trirutile Cr2TeO6 was studied in DFT (PBE) (remark: not the ground state), where its volume equals 10.7 Å^3/atom. In the lab, Cr2TeO6 (P42/mnm) shows a volume of 10.35 Å³/atom (diffraction).
Within GFN1-xTB (tight binding), ordered In0.75Ga0.125Al0.125N in Pm, No. 6 is found to have a volume of 16.1 Å^3/atom.